Calculated properties

tetragonal Hf2Zn (I4/mmm, tetragonal) by r2SCAN -> density 11.98 g/cm³, mean distance to the nearest neighbour 2.894 Å, lattice constant a 3.231 Å, lattice constant c 11.21 Å, mean distance from Hf to its 4 nearest neighbours 2.894 Å; vs expt.: a = 3.25, c = 11.21 Å (MoSi2 type)
bct Sn (I4/mmm, tetragonal) by PBE -> density 7.060 g/cm³, mean distance to the nearest neighbour 3.347 Å, lattice constant a 3.555 Å, lattice constant c 4.419 Å, mean distance from Sn to its 12 nearest neighbours 3.416 Å; vs expt.: a = 3.182, c = 5.831 Å (diffraction); Sn (β (white, tetragonal), I41/amd): density 7.298 g/cm³
tetragonal Cs2Sn2IBr4Cl (P4/mmm, tetragonal), (1,1) superlattice by r2SCAN -> density 4.039 g/cm³, mean distance to the nearest neighbour 3.121 Å, lattice constant a 5.850 Å, lattice constant c 11.84 Å, mean distance from I to its 2 nearest neighbours 3.182 Å, mean distance from Cl to its 2 nearest neighbours 2.735 Å
trigonal AlInGa2Sb4 (P3m1, trigonal), (1,1) superlattice by PBEsol -> density 5.274 g/cm³, mean distance to the nearest neighbour 2.677 Å, lattice constant a 4.390 Å, lattice constant c 14.49 Å, mean distance from In to its 4 nearest neighbours 2.772 Å, mean distance from Al to its 4 nearest neighbours 2.682 Å
trigonal ordered Sn0.125Ge0.125Si0.75 (P3m1, trigonal), (1,1) superlattice by PBE -> density 3.319 g/cm³, mean distance to the nearest neighbour 2.410 Å, lattice constant a 3.973 Å, lattice constant c 13.17 Å, mean distance from Ge to its 4 nearest neighbours 2.436 Å, mean distance from Sn to its 4 nearest neighbours 2.548 Å
Sn2Pb2SSe3 (Pm), 4 + 4 superlattice by rev-vdW-DF2 -> density 6.861 g/cm³, mean distance to the nearest neighbour 2.851 Å, lattice constant a 4.362 Å, lattice constant b 4.256 Å, lattice constant c 24.01 Å, β of the conventional cell 90.07 °
CsRbBr2 (P4/mmm), 1 + 1 superlattice by r2SCAN -> density 4.155 g/cm³, mean distance to the nearest neighbour 3.636 Å, lattice constant a 4.223 Å, lattice constant c 8.476 Å, mean distance from Cs to its 8 nearest neighbours 3.714 Å, mean distance from Rb to its 8 nearest neighbours 3.610 Å
orthorhombic Ta2Nb2C2TeS (Pmn2_1, orthorhombic), (2,2) superlattice by PBE -> density 10.15 g/cm³, mean distance to the nearest neighbour 2.386 Å, lattice constant a 3.132 Å, lattice constant b 6.608 Å, lattice constant c 11.56 Å, mean distance from Te to its 6 nearest neighbours 2.699 Å
monoclinic MgZnSi2O6 (Cm, monoclinic), (1,1) superlattice by PBE -> density 4.088 g/cm³, mean distance to the nearest neighbour 1.773 Å, lattice constant a 12.15 Å, lattice constant b 2.862 Å, lattice constant c 5.878 Å, β of the conventional cell 106.1 °
trigonal ordered ZnSe0.5S0.5 (P3m1, trigonal), (4,4) superlattice by PBEsol -> density 4.836 g/cm³, mean distance to the nearest neighbour 2.363 Å, lattice constant a 3.882 Å, lattice constant c 25.45 Å, mean distance from S to its 4 nearest neighbours 2.347 Å, mean distance from Se to its 4 nearest neighbours 2.415 Å
rhombohedral Cs2WBr3Cl3 (R-3m, rhombohedral), (2,2) superlattice by PBEsol -> density 4.743 g/cm³, mean distance to the nearest neighbour 2.699 Å, lattice constant a 7.351 Å, lattice constant c 35.71 Å, mean distance from Cl to its nearest neighbour 2.364 Å, mean distance from Br to its nearest neighbour 2.517 Å
trigonal ordered Mo0.5W0.5N (P3m1, trigonal), (4,4) superlattice by PBEsol -> density 12.87 g/cm³, mean distance to the nearest neighbour 2.150 Å, lattice constant a 2.836 Å, lattice constant c 22.80 Å, mean distance from Mo to its 6 nearest neighbours 2.168 Å, mean distance from W to its 6 nearest neighbours 2.174 Å